crystal  space group  system  theory  remark  result  experimental value
UIn  P4/mmm  -  HSE06  doubtful: it relaxed to a cell whose proportions differ from the given one's by over 8%  volume 24.4 Å³/atom  -
Mo2Ru3  I4/mmm  -  LDA  -  density of states within about 0.2 eV of the Fermi level 1.242 states/eV per atom  -
Ta2Nb2TiN5  P-6m2  -  PET-OMat-S (machine-learned potential)  -  lowest optical phonon at the zone centre (negative if imaginary) 78.99 cm⁻¹  -
Li5PSe  P4/mmm  -  PBEsol+D3(BJ)  doubtful  hole mass (harmonic mean over directions) 0.427 m_e  -
Ta2SnSe4  Imm2  -  SOGGA  -  formation energy -0.73 eV/atom  -
MnCu4Al5  P4/mmm  -  PBEsol  -  density 5.787 g/cm³; mean distance to the nearest neighbour 2.529 Å; lattice constant a 2.967 Å; lattice constant c 14.48 Å; mean distance from the Al site to its 12 nearest neighbours 2.676 Å  -
ordered Sr0.2Ca0.8Ag  P4/mmm  -  WC  -  volume 25.0 Å³/atom  -
Na2FeO4  Cmcm  -  PBE0  -  largest spin moment on one atom 1.525 μB  -
ordered In0.5Al0.5Sb0.5As0.5  Pmm2  -  PBEsol  -  calculated smallest direct gap 0.298 eV  -
AgPbSeF  P4/nmm  -1% isotropic strain within the (001) plane  r²SCAN+rVV10  -  electron effective mass 0.67 m_e  -
Rh3NiGa2  P-3m1  -  r2SCAN  -  density of states within about 0.2 eV of the Fermi level 0.502 states/eV per atom; spin polarisation near the Fermi level -62.92 %; largest spin moment on one atom 1.019 μB  -
ZnBi2O6  Pnnm  -  HSE06  -  calculated band gap 0.98 eV  ZnBi2O6 (P42/mnm): band gap 1.8 eV (approximate, n-type conductor)
Ca3Mn2O7  I4/mmm  -  CHGNet 0.3.0 (machine-learned potential)  not the ground state  volume 11.6 Å³/atom  Ca3Mn2O7 (Cmcm): volume 11.21 Å³/atom (diffraction)
NiW  Pm-3m  -  SCAN+rVV10  -  density of states within about 0.2 eV of the Fermi level 1.304 states/eV per atom; mean Fermi velocity 3.245 10⁵ m/s  -
LiGaMn2O6  R3  no spin  SCAN  doubtful: it includes the strain energy of another functional's geometry  energy relative to the ferromagnetic start 2026 meV per Mn atom  -
Sn2Si4C3Ge3  Pmm2  +2% isotropic strain within the (010) plane  r2SCAN  doubtful: the gap is so narrow that the bands may be crossed or inverted  calculated band gap 0.13 eV  -
Pd2BiTe  P-6m2  under uniaxial strain of +2.4% in the [1-100] direction  PBEsol  -  density of states within about 0.2 eV of the Fermi level 0.517 states/eV per atom; mean Fermi velocity 5.788 10⁵ m/s; energy relative to the unstrained cell 2.242 meV/atom; uniaxial stress, positive in tension 1.387 GPa  -
Ir3Ge7-type Mo3Sb7  -  -  r2SCAN  -  lattice constant a 9.620 Å; density 8.507 g/cm³; mean distance to the nearest neighbour 2.811 Å; shortest distance from Mo to its first shell of neighbours 2.796 Å; longest distance from Mo to its first shell of neighbours 3.043 Å  a = 9.569 Å (cubic Ir3Ge7-type, 300 K, powder X-ray diffraction)
CsCl-type CaO  -  -  revTPSS  -  volume 12.5 Å³/atom  CaO (Fm-3m): volume 13.92 Å³/atom (298 K, diffraction)
LaPtIn4Ga2  P4/mmm  -1.5% biaxial strain in the (001) plane  r²SCAN-L  -  calculated band gap 0.00 eV  -
AuNi8CuSn2  P3m1  -  PET-OMat-S (machine-learned potential)  -  formation energy -0.01 eV/atom  -
VRh2  I4/mmm  -  r²SCAN+rVV10  doubtful: it includes the strain energy of another functional's geometry  formation energy -0.33 eV/atom  -
V2Ni3Zn  P4/mmm  -  LDA  doubtful: it includes the strain energy of another functional's geometry  formation energy -0.25 eV/atom  -
NbFeIrNi  Pmmm  magnetic configuration: parallel  r2SCAN  -  calculated band gap 0.00 eV  -
ordered Mg0.25Cd0.25Zn0.5Te  Amm2  -  ωB97X  -  calculated band gap 6.21 eV  -
Sr4Zr3O10  I4/mmm  +1% uniaxial strain along [100]  SevenNet-l3i5+D3(BJ) (machine-learned potential)  -  energy relative to the unstrained cell 1.216 meV/atom; uniaxial stress, positive in tension 2.562 GPa  -
AgRhSi2  P21/m  -  r²SCAN-L  -  density of states within about 0.2 eV of the Fermi level 0.271 states/eV per atom  -
La2Ag3AlSn4  P-4m2  -  HSE06  -  calculated band gap 0.00 eV  -
NbRe2S4Se2  P3m1  -  vdW-DF2  doubtful: it includes the strain energy of another functional's geometry  formation energy -0.45 eV/atom  -
ordered ScTe0.75Se0.25  Cmmm  under uniaxial strain of -1.2% in the [100] direction  r2SCAN  -  longest distance from Sc to its first shell of neighbours 3.136 Å; mean transverse strain 0.414 %  -
PrAg7O12  Im-3  -  r2SCAN  -  density 7.465 g/cm³; mean distance to the nearest neighbour 2.085 Å; lattice constant a 7.852 Å; mean distance from the Pr site to its 12 nearest neighbours 2.705 Å  -
MnFePtNi  P4mm  -  LDA  not the ground state  magnetic moment 1.83 μB/atom  -